Ta10MoW (space group P-1)
functional: r²SCAN-L
D(E) averaged from about 0.4 eV below to about 0.4 eV above EF: 1.113 states/eV per atom

BaSrCl4 (space group R-3m)
functional: rev-vdW-DF2
mh* (harmonic average over directions): 1.228 m₀
Hill shear modulus: 12.82 GPa
Hill-averaged Young's modulus: 34.18 GPa
elastic constant C11: 49.53 GPa
elastic constant C12: 25.13 GPa
elastic constant C13: 27.61 GPa

hydrogen (space group I4/mmm), pressure: 3 GPa
functional: r2SCAN
calculated bandgap: 8.44 eV
measured: H2 (P63/mmc) at ambient pressure: band gap = 14.5 eV (vacuum-ultraviolet absorption)

HfO4Ta2 (space group I4_1/amd)
functional: r2SCAN
volume per atom: 11.0 A^3/atom

GaLa4Mg3 (space group R-3m), +3% uniaxial deformation along [1-100], cell otherwise fixed
functional: r2SCAN
frequency of the lowest Γ-point optical mode (negative values denote imaginary frequencies): 59.20 cm-1

Rb2K2SeS (space group Pmn21), +1% biaxial strain in the (010) plane, other dimensions held
functional: PBEsol
static dielectric constant κ: 9.4

tantalum pentoxide (space group Pmmn)
functional: PBEsol
frequency of the lowest Γ-point optical mode (negative values denote imaginary frequencies): 23.20 cm-1
directionally averaged lattice thermal conductivity κL at 300 K: 11.95 W/m·K
κl,avg (300 K, no isotope scattering): 11.96 W/m·K
measured: Ta2O5 (phase not stated): thermal conductivity = 0.12 W/(m K) (cross-plane, 0.5-2.0 um sputtered film on silicon)

Cu2HgS4Ti (space group I-42m)
functional: PET-OMAD-S (machine-learned potential)
volume per atom: 19.6 A^3/atom

GeNi2PdSi2 (space group P4mm)
functional: PBEsol
elastic constant C33: 291.9 GPa
elastic constant C44: 18.13 GPa
direction-averaged Drude plasma frequency: 5.187 eV
in-plane Drude plasma frequency: 5.392 eV
c-axis Drude plasma frequency: 4.750 eV
⟨ρλ⟩ (orientational average): 10.33 10⁻¹⁶ Ω m²

CsF6HgK (space group P3m1)
functional: PET-MAD-S 1.6 (machine-learned potential)
frequency of the lowest Γ-point optical mode (negative values denote imaginary frequencies): 56.12 cm-1

AcSCl (space group F-43m), -1% biaxial strain in the (111) plane
functional: HSE06
volume per atom: 28.8 A^3/atom

zinc indium selenide (space group R3m), same cell size and shape as ZnIn2S4
functional: rVV10
remark: without LO-TO splitting
highest Γ-point phonon frequency: 261 cm-1

carbon dioxide (space group P4_2/mnm), pressure: 6 GPa
functional: rVV10
frequency of the lowest Γ-point optical mode (negative values denote imaginary frequencies): 157.4 cm-1

MoS4Te (space group P2/m), under biaxial strain of +3% in the (100) plane, other dimensions fixed
functional: r²SCAN+rVV10
remark: without LO-TO splitting
highest Γ-point phonon frequency: 298 cm-1

Mg3Hg2Te5 (space group R3m)
functional: HSE06
lattice parameter a: 4.610 angstrom
c lattice constant: 56.06 angstrom
density: 5.370 g/cm^3
mean NN distance: 2.809 angstrom
minimum first-shell distance around Hg: 2.832 angstrom
d_max from Hg to its first coordination shell: 2.844 angstrom

Cd3HgTe7Zn3 (space group R3m)
functional: PBEsol
Hill shear modulus: 17.08 GPa
Hill-averaged Young's modulus: 45.40 GPa
elastic constant C11: 69.41 GPa
elastic constant C12: 31.53 GPa
elastic constant C13: 29.27 GPa

AlAsBSb (space group R3m), pressure: 4 GPa
functional: TASK
D(E) averaged from about 0.2 eV below to about 0.2 eV above EF: 0.227 states/eV per atom
mean Fermi speed: 11.66 10⁵ m/s

ordered Hg0.5Zn0.5Se (space group I-42d)
functional: GAM
volume per atom: 28.5 A^3/atom

distrontium cuprate (space group Immm), under biaxial strain of +2% in the (010) plane, other dimensions fixed
functional: optB88-vdW
D(E) averaged from about 0.2 eV below to about 0.2 eV above EF: 0.126 states/eV per atom

FRbS2Sn (space group P2_1/m)
functional: PBEsol
frequency of the lowest Γ-point optical mode (negative values denote imaginary frequencies): 29.48 cm-1

TeO3 (space group R-3c), +3% uniaxial strain along [0001]
functional: r2SCAN
E(ε) − E(0): 7.088 meV atom⁻¹
uniaxial stress (+ tensile, − compressive): 6.842 GPa

AlC2STi4 (space group P-6m2)
functional: HSE12s
volume per atom: 12.9 A^3/atom

PdRu7Si4 (space group I-42m)
functional: r2SCAN
frequency of the lowest Γ-point optical mode (negative values denote imaginary frequencies): 118.9 cm-1

Cl4Cu2Zn (space group I-42m)
functional: GFN1-xTB (tight binding)
remark: without LO-TO splitting
highest Γ-point phonon frequency: 260 cm-1

HfSnSe4 (space group P-3m1), 1 + 1 superlattice
functional: rVV10
volume per atom: 26.6 A^3/atom

Al4CN2O (space group I-42m), at 9 GPa
functional: optB88-vdW
volume per atom: 10.7 A^3/atom

ordered Mg0.5Zn0.5CuGa (space group P-3m1), same cell size and shape as MgIr2ZnGa2
functional: PBEsol
D(E) averaged from about 0.2 eV below to about 0.2 eV above EF: 0.275 states/eV per atom
direction-averaged Drude plasma frequency: 7.391 eV
in-plane Drude plasma frequency: 7.089 eV
c-axis Drude plasma frequency: 7.961 eV
⟨ρλ⟩ (orientational average): 9.741 10⁻¹⁶ Ω m²
ρλ perpendicular to the c-axis: 10.41 10⁻¹⁶ Ω m²

AlCoMn2 (space group F-43m), +1% uniaxial deformation along [001], cell otherwise fixed
functional: HLE17
largest on-site spin moment: 3.774 μ_B

Sc2CrAuC (space group P4/mmm), at 4 GPa
functional: HSE06
remark: without LO-TO splitting
highest Γ-point phonon frequency: 751 cm-1

CdZnS2 (space group P-4m2), +1.6% uniaxial strain along [001]
functional: r2SCAN
mean transverse strain ε_trans: -0.675 %

aluminum phosphate (space group Cmcm)
functional: evGW@r²SCAN
calculated minimum direct band gap: 9.392 eV

chalcopyrite silver indium selenide (space group I-42d), under uniaxial strain of -1.5% in the [110] direction
functional: r2SCAN
frequency of the lowest Γ-point optical mode (negative values denote imaginary frequencies): 23.50 cm-1